Calculated properties

## PbZn4Te5 in R-3m
GGA-PBEsol results
remark: doubtful
density of states within about 0.2 eV of the Fermi level: 0.307 states/eV per atom

## HfTi2PdNi3Sb4 in No. 6
HSE03 results
density of states within about 0.4 eV of the Fermi level: 0.309 states/eV per atom

## antiperovskite Ba3SnO in Pm-3m, -3% biaxial strain in the (001) plane
r²SCAN results
volume: 31.4 Å³ per atom
experimental value: unstrained Ba3SnO (Pm-3m): volume 32.34 Å³/atom (diffraction)

## Ag2CdPbSSe3 in No. 38
MACE-MPA-0 (machine-learned potential) results
bulk modulus: 41 GPa

## Ni3PO7 in No. 160
TM results
remark: not the ground state; doubtful
density of states within about 0.4 eV of the Fermi level: 0.597 states/eV per atom

## Ag2Al in Pmmn, -1.5% biaxial strain in the (001) plane
GGA-PBEsol results
volume: 16.1 Å³ per atom

## CoSn4 in No. 125
PET-MAD-S 1.6 (machine-learned potential) results
volume: 22.7 Å³ per atom

## Mn2GeBr6 in C2/m
r2SCAN+rVV10 results
hole mass (harmonic mean over directions): 1.129 m_e
largest spin moment on one atom: 4.607 μB

## Fe5PtNi2 in No. 139
HSE results
magnetic moment: 2.20 μB per atom

## PuIn3 in No. 221
LDA (VWN) results
remark: not the ground state; doubtful
density of states within about 0.2 eV of the Fermi level: 2.392 states/eV per atom
spin polarisation near the Fermi level: 77.46 %
largest spin moment on one atom: 4.924 μB

## Ba6MoWO12 in R-3
GGA-PBEsol results
volume: 18.0 Å³ per atom

## Hf2C in No. 164
WC results
density of states within about 0.2 eV of the Fermi level: 0.682 states/eV per atom
mean Fermi velocity: 3.313 10⁵ m/s

## NiHg8 in I4/mmm, on the lattice of NiAu8
r²SCAN results
calculated band gap: 0.00 eV

## Na5NpO6 in No. 12, +2.25% biaxial strain in the (100) plane, other dimensions held
r2SCAN+D3(BJ)+SOC results
energy relative to the unstrained cell: 5.785 meV/atom
mean in-plane stress, positive in tension: 3.120 GPa

## Sr2Pd3Sb4 in No. 115
GGA-PBEsol results
volume: 25.0 Å³ per atom

## Ir5Co7 in No. 156
SevenNet-0 (machine-learned potential) results
remark: not the ground state
formation energy: 0.06 eV per atom